DFT results

With HSE06, we obtain for ferric orthophosphate (Cmcm) a maximum magnetic moment on an individual atom of 4.01 μB, a net magnetization of 0.00 T and an energy gain of the FM state over the most stable alternative spin configuration of -16 meV per magnetic atom. As measured, FePO4 (Pnma) has an ordered moment of 4.15 μB (for Fe, at 2 K, by neutron diffraction, on a powder).
Calculations on Fe₂RhB₂ (P4/mbm) with r2SCAN (remark: the magnetic order is undecided) yield a maximum magnetic moment on an individual atom of 2.54 μB, a net magnetization of 1.39 T, an absolute value of the spin polarization at EF of 41 % and an energy gain of the FM state over the most stable alternative spin configuration of 2 meV per magnetic atom.
Calculations on MnFe₁₄Si (Pm3̄m) with r2SCAN yield a maximum magnetic moment on an individual atom of 3.35 μB, a net magnetization of 2.45 T, an absolute value of the spin polarization at EF of 34 % and an energy gain of the FM state over the most stable alternative spin configuration of 21 meV per magnetic atom.
With r2SCAN, we obtain for Ta₃Fe₈Al (P3m1) a maximum magnetic moment on an individual atom of 2.46 μB, a net magnetization of 1.16 T, an absolute value of the spin polarization at EF of 20 % and an energy gain of the FM state over the most stable alternative spin configuration of 10 meV per magnetic atom.